[LDA] TeZn: volume = 27.1 Å³/atom; vs lab value: volume 28.22 Å³/atom (diffraction)
[AM05] L21 AlNbRu2: volume = 14.4 Å³/atom; vs lab value: volume 14.43 Å³/atom (diffraction)